Calculated properties

MoSSe, free-standing 2D crystal, both in-plane lattice constants changed by +3% by HSE06@PBE -> calculated minimum vertical band gap 1.632 eV
ScAl3C3 in No. 194, -0.5% [0001] uniaxial strain by HSE03 (remark: doubtful: the step to a band edge, which was taken from another method's bands, may not hold here) -> calculated minimum vertical band gap 2.172 eV
ordered Zr0.25Ti0.75O2 in No. 8, (100) plane strained biaxially by -3%, remaining dimensions unchanged by GFN1-xTB (tight binding) -> calculated minimum vertical band gap 2.119 eV
B1 potassium iodide, at 2 gigapascals by GW (G₀W₀@PBE) -> calculated minimum vertical band gap 6.212 eV; vs observed: KI (Fm-3m) at ambient pressure: optical gap 5.8 eV (lowest absorption peak)
ordered Sn0.75Si0.25O2 in No. 65 by RPBE -> calculated minimum vertical band gap 0.996 eV
CdZn7S6Te2 in No. 156, (11-20)-plane biaxial strain: +0.5% by HSE06@PBE -> calculated minimum vertical band gap 0.914 eV
LaLuAl2O6 in I-42m, +2% uniaxial strain along [110] by r2SCAN0+D4 -> calculated minimum vertical band gap 6.511 eV
Pb3SeTe2 in No. 164, at 1 gigapascals by PBE -> calculated minimum vertical band gap 0.633 eV
CaCl2, sheet, -1.5% uniaxial strain in its plane, at right angles to a shortest lattice vector by HSE06@PBE -> calculated minimum vertical band gap 7.742 eV
SiO2 in C2/c by HSE06@PBE -> calculated minimum vertical band gap 7.490 eV; vs observed: SiO2 (P42/mnm): optical gap 8.75 eV (single crystal, 290 K, optical absorption threshold)
Mo2S2TeSe in P3m1 by HSE06@PBE -> calculated minimum vertical band gap 1.493 eV
In3Al2P4Sb in Cm by LDA -> calculated minimum vertical band gap 0.759 eV